compound & space group & case & functional & remark & total (electronic + ionic) dielectric constant & experiment \\
\hline
CaTiF6 & Fm-3m & - & DFT (PBEsol) & - & 6.4 & - \\
sodium cadmium phosphate & I-4 & (100)-plane biaxial strain: -3% & r2SCAN meta-GGA & - & 5.8 & - \\
AsH4P3Ra4 & R3m & - & DFT (PBEsol) & doubtful & 16.1 & - \\
Ba6S2Se3Te & C2/m & (001)-plane biaxial strain: -1% & r2SCAN meta-GGA & - & 13.1 & - \\
yttrium(III) sulfide & R-3 & - & DFT (PBEsol) & - & 14.8 & - \\
AlBiSbInO6 & R3 & at 2 GPa & r2SCAN meta-GGA & - & 19.6 & - \\
cesium potassium gold phosphide (CsKAuP) & P21/m & pressure: 1 GPa & r2SCAN meta-GGA & doubtful & 11.4 & - \\
rutile germania & P42/mnm & (110)-plane biaxial strain: -1.5% & r2SCAN meta-GGA & - & 12.3 & unstrained GeO2 (P42/mnm): static permittivity = 14.5 (single crystal, in the basal plane, infrared reflectance) \\